DFT results

We ran PBEsol on WC-type NTa (-1.2% biaxial strain in the (10-10) plane) and found that its cell volume per atom is 10.4 A^3/atom. Experiment gives unstrained NTa (P-6m2) a volume of 10.78 Å³/atom (diffraction). We ran LDA on Ga₂HgRhSr [P4/mmm] and found that its cell volume per atom is 22.6 A^3/atom. We ran PBEsol on ordered Ge₀.₅Si₀.₅O₂ [P-42₁m] (-0.8% biaxial strain in the (001) plane) and found that its calculated band gap is 2.93 eV. When Ag₄Co₃Cu₅ [P3m1] is calculated with SevenNet-0 (machine-learned potential) (remark: without LO-TO splitting), the highest phonon wavenumber at q = 0 (without LO–TO splitting) is 249 1/cm. We ran r²SCAN on Ag₄Bi₃Ca₄Sb [I4mm] and found that its cell volume per atom is 26.6 A^3/atom. We ran HSE06+D3 on N [R-3c] (at 2 GPa) (remark: doubtful: the pseudopotential, basis or grid may have caused an error) and found that its a-axis lattice constant is 8.729 Å, its c is 12.04 Å, its density is 1.405 g/cc and its volume change is -21.34 %. Experimentally, N2 (face-centred cubic, Pa-3) at ambient pressure has a density of 1.026 g/cm³ (single crystal). We ran rVV10 on C₁₈H₁₂N₂Se₂ [P-1] (at 2 GPa) and found that its cell volume per atom is 9.6 A^3/atom. When Ni3Cu6Sn2Bi [P3m1] is calculated with SevenNet-l3i5 (machine-learned potential), the single-crystal elastic constant C11 is 155.7 GPa, the single-crystal elastic constant C12 is 113.3 GPa, the single-crystal elastic constant C13 is 89.06 GPa, the single-crystal elastic constant C33 is 101.5 GPa and the single-crystal elastic constant C44 is 8.25 GPa. We ran rVV10 on MnC₁₈N₅H₁₆O₄ [P-1] (+3% uniaxial strain along [001]) and found that its calculated band gap is 0.54 eV. When HgSnBi [I4mm] is calculated with RPA@r2SCAN (remark: doubtful: it includes the strain energy of another functional's geometry), the enthalpy of formation is 0.12 eV atom⁻¹. When MgSc₂Se₂Te₂ [C2] is calculated with r²SCAN, the enthalpy of formation is -1.35 eV atom⁻¹. When HfSe₄Ta [P-3m1] is calculated with rVV10, the softest optical mode frequency at q = 0 (negative if unstable) is 15.96 1/cm. We ran PBEsol on Co₄Ni₂TaTi [Pmm2] and found that its modulus of rigidity (Hill average) is 116.4 GPa, its polycrystalline Young's modulus (Hill) is 299.6 GPa, its isotropic Poisson ratio (VRH) is 0.287, its polycrystalline longitudinal sound velocity is 6.068 km s⁻¹, its polycrystalline transverse sound velocity is 3.318 km s⁻¹ and its Debye temperature derived from elastic moduli is 489.1 K. When BaMnO2 [P3121] is calculated with HSE06, the enthalpy of formation is -2.32 eV atom⁻¹. We ran WC on C₂N₄Si [Pn-3m] (+1% biaxial strain in the (001) plane) and found that its strain energy per atom is -0.115 meV atom⁻¹ and its average in-plane normal stress (+ tensile, − compressive) is -0.089 GPa. When Te₃Y₈ [C2/m] (-1% biaxial strain in the (100) plane) is calculated with r²SCAN, the cell volume per atom is 29.7 A^3/atom.